DFT results

compound	space group	system	expt.	method	remark	highest Γ-point phonon frequency [cm^-1]
MoSeTe	P-6m2, #187	-	-	PET-MAD-S 1.6+D3(BJ) (machine-learned potential)	without LO-TO splitting	344
tungsten disulphide	P63/mmc, #194	biaxially strained by +1.6% in the (0001) plane	unstrained WS2 (P63/mmc): highest zone-centre phonon = 438.3 cm⁻¹ (powder, 300 K, infrared reflectance)	PBE+D3(BJ)	without LO-TO splitting	431
ordered Hg0.5Zn0.5Se0.5Te0.5	P3m1, #156	biaxially strained by -1.5% in the (11-20) plane	-	rev-vdW-DF2	without LO-TO splitting	205
MgCoO2	P4/mmm	-	-	PET-OMat-S (machine-learned potential)	without LO-TO splitting	695
PbAs2Nb2O9	I4/mmm	-	-	MACE-MPA-0+D3(BJ) (machine-learned potential)	without LO-TO splitting	887
NaBiTi2O6	P4mm	+1% biaxial strain in the (001) plane	-	LDA	without LO-TO splitting	797
AlCu	P4/mmm	-2% biaxial strain in the (110) plane	-	r²SCAN	without LO-TO splitting	287
ScRuAl2O6	R3	-	-	PET-OMat-S (machine-learned potential)	without LO-TO splitting	666